First-principles data

Cd3F2Br2Cl2 (space group Fmmm) (+1% uniaxial strain along [001], other dimensions held) was studied in HSE06@PBE, where its theoretical minimum direct band gap equals 3.310 eV.
Within HSEsol, Sc2GaAlO6 (space group R3) (under biaxial strain of +3% in the (0001) plane, other dimensions fixed) is found to have a theoretical minimum direct band gap of 6.015 eV.
Within PBE0@PBE, Ge2SSe (space group Pmn2_1) ((010) plane strained biaxially by -0.8%) is found to have a theoretical minimum direct band gap of 2.244 eV. In experiments on unstrained Ge2SSe (alloy, Pnma), the smallest direct gap is 1.38 eV (polarised absorption and photoreflectance).
Within PBE0@PBE, AgLiTaNbO6 (space group R3) (uniaxially strained by +2% along [0001], zero transverse strain) is found to have a theoretical minimum direct band gap of 5.099 eV.
half-Heusler ZrCoAs was studied in DFT-PBE, where its theoretical minimum direct band gap equals 1.942 eV.
Within DFT-r2SCAN, Y5InN6 (space group P2/m) is found to have a theoretical minimum direct band gap of 1.060 eV.
Within PBE0, CdZnSSe (space group P3m1) is found to have a theoretical minimum direct band gap of 2.046 eV. When Cd0.5Zn0.5S0.5Se0.5 (wurtzite, P63mc) is measured, the band gap is 2.45 eV (film, 300 K, optical transmission).
Within DFT (LDA), a sheet of GeS (on the lattice of GeSe) is found to have a theoretical minimum direct band gap of 1.578 eV.
Within HSE06+D3(BJ), HgZn5S6 (space group P3m1) is found to have a theoretical minimum direct band gap of 2.077 eV.
Within PBEsol0, ZnGeN2 (space group R3m) (+1.6% biaxial strain in the (0001) plane) is found to have a theoretical minimum direct band gap of 0.983 eV. Experiment gives ZnGeN2 (Pna21) a band gap of 3.4 eV (vapor-liquid-solid grown, photoluminescence).
NaCu3O2 (space group R-3m) (pressurized to 2.5 GPa) was studied in GW (G₀W₀@PBE), where its theoretical minimum direct band gap equals 2.537 eV.
Within HSE06@PBE, CuAu-ordered GaAlAs2 (space group P-4m2) is found to have a theoretical minimum direct band gap of 1.572 eV.
α-AlF3 (space group R-3c) (on the lattice of GaF3) was studied in rSCAN, where its theoretical minimum direct band gap equals 8.448 eV. In the lab, unstrained AlF3 (R-3c) shows a band gap of 11.0 eV (approximate value).
elpasolite cesium sodium lanthanum chloride was studied in DFT-PBEsol, where its theoretical minimum direct band gap equals 4.994 eV.
HfGeSi4N8 (space group I-4) (+0.5% uniaxial strain along [001]) was studied in GFN1-xTB (tight binding), where its theoretical minimum direct band gap equals 2.207 eV.
alpha-Bi2SeO5 (space group Aem2) (-1.5% biaxial strain in the (100) plane) was studied in DFT-HSE06, where its theoretical minimum direct band gap equals 4.003 eV.
B2AlP2As (space group P3m1) (+1.2% [0001] uniaxial strain) was studied in TPSS, where its theoretical minimum direct band gap equals 1.704 eV.
Within GW (G₀W₀@PBEsol), wurtzite AlN (space group P63mc) (at 3 GPa) is found to have a theoretical minimum direct band gap of 5.749 eV. When AlN (P63mc) at ambient pressure is measured, the band gap is 6.02 eV (298 K, direct).
WCrO4 (space group P-421m) (+1.5% biaxial strain in the (110) plane) was studied in DFT-PBEsol (remark: doubtful: the gap is so narrow that the bands may be crossed or inverted), where its theoretical minimum direct band gap equals 0.144 eV.
A two-dimensional structure of MgAl2H8 (magnesium aluminum hydride) (biaxially strained in plane by +0.5%) was studied in DFT-r2SCAN, where its theoretical minimum direct band gap equals 5.446 eV.
Within RPBE+D3, Na4LiBr5 (space group I4/mmm) (-1% [001] uniaxial strain) is found to have a theoretical minimum direct band gap of 4.355 eV.
Within PBE0@PBE, 10H-silicon carbide (space group P3m1) (pressurized to 5 GPa) is found to have a theoretical minimum direct band gap of 4.819 eV. As measured, SiC (3C, F-43m) at ambient pressure has a smallest direct gap of 6.0 eV (298 K).
SiGe (space group R3m) ((11-20) plane strained biaxially by -0.5%) was studied in DFT-PBEsol, where its theoretical minimum direct band gap equals 0.608 eV.
Li2PbGeS4 (space group I-4) (-1% biaxial strain in the (001) plane) was studied in DFT-PBEsol, where its theoretical minimum direct band gap equals 1.657 eV.
Within DFT-PBE, Zr2S3Se (space group P3m1) is found to have a theoretical minimum direct band gap of 0.978 eV.
ZrHfO4 (space group Cmmm) (using the ZrGeO4 cell parameters) was studied in DFT (LDA), where its theoretical minimum direct band gap equals 3.912 eV.
SrBaHfTiO6 (space group P4/mmm) was studied in HSE03, where its theoretical minimum direct band gap equals 3.156 eV.
SnZnO2 (space group P4mm) (at 3 GPa) was studied in GLLB-SC, where its theoretical minimum direct band gap equals 2.666 eV.
Within DFT-HSE06, PbTiO3 (PTO) (space group P4mm) ((100) plane strained biaxially by +3.6%) is found to have a theoretical minimum direct band gap of 3.484 eV.
ZrSnS4 (space group P-3m1) was studied in GW (G₀W₀@PBE), where its theoretical minimum direct band gap equals 2.364 eV.
InGa3S4 (space group P3m1) (using the InGa3Se4 cell parameters) was studied in rev-vdW-DF2, where its theoretical minimum direct band gap equals 0.525 eV.
GeSi2 (space group P3m1) ((11-20) plane strained biaxially by -2.4%) was studied in DFT (LDA) (remark: doubtful: the gap is so narrow that the bands may be crossed or inverted), where its theoretical minimum direct band gap equals 1.147 eV.